DFT results

With HSE06+D3(BJ), we obtain for monoclinic LiCdBr₃ (C2/m, monoclinic) a calculated Eg (direct) of 4.056 eV. With WC, we obtain for anatase TiO₂ (I4₁/amd, tetragonal) ((001) in-plane biaxial strain of -1%) a calculated Eg (direct) of 2.497 eV. In the lab, unstrained TiO2 (anatase, I41/amd) shows a smallest direct gap of 3.98 eV (experiment quoted from earlier work). Calculations on monoclinic B₆As₅Sb (Pm, monoclinic) ((100) in-plane biaxial strain of -1%) with hybrid DFT (HSE06) yield a calculated Eg (direct) of 1.692 eV, a hole effective mass mh* harmonically averaged over directions of 0.238 mₑ, a strain energy per atom of 3.245 meV per atom and an average of the two in-plane principal stresses (tension taken as positive) of -3.652 GPa. With HSE12s, we obtain for rhombohedral Au₈SF₆ (R-3, rhombohedral) a calculated Eg (direct) of 1.083 eV. Calculations on rhombohedral CsBiS₂ (R3m, rhombohedral) (in the RbBiS₂ lattice) with WC yield a calculated Eg (direct) of 1.286 eV. When unstrained CsBiS2 (β, CsSbS2 type, P21/c) is measured, the band gap is 1.43 eV. With hybrid DFT (HSE06), we obtain for Sc2GaAlN4 (I-4) (+3% uniaxial strain along [110]) a calculated Eg (direct) of 4.173 eV. With revM06, we obtain for triclinic ZnInGaSe₃Te (P1, triclinic) a calculated Eg (direct) of 3.425 eV. Calculations on GaGeP (P3m1) with DFT (r2SCAN) yield a calculated Eg (direct) of 1.154 eV. Calculations on trigonal MoSiGe (P3₂12, trigonal) ((11-20) in-plane biaxial strain of -0.75%) with TPSS (remark: doubtful: the gap is so narrow that the bands may be crossed or inverted) yield a calculated Eg (direct) of 0.421 eV. Calculations on monoclinic Cd₃BeS₂Te₂ (Pm, monoclinic) ((001) in-plane biaxial strain of +1.5%) with GLLB-SC yield a calculated Eg (direct) of 1.115 eV. Calculations on Ca2Ag2STeF2 (P4mm) with r²SCAN+rVV10 yield a calculated Eg (direct) of 1.303 eV. With MS0, we obtain for Ag2TaPO6 (C2/m) a calculated Eg (direct) of 2.591 eV. With hybrid DFT (HSE06), we obtain for BiAs3Se6 (P21/m) (+0.75% biaxial strain in the (001) plane) a calculated Eg (direct) of 1.252 eV. With LC-ωPBE, we obtain for SrAuSe2 (C2/m) a calculated Eg (direct) of 5.626 eV. Calculations on tetragonal Ba₂ZnF₆ (I4/mmm, tetragonal) ((110) in-plane biaxial strain of -1%) with DD-RSH-CAM yield a calculated Eg (direct) of 11.36 eV. Calculations on ScTaN2O (P4mm) (at 10 GPa) with DFT (r2SCAN) yield a calculated Eg (direct) of 1.646 eV.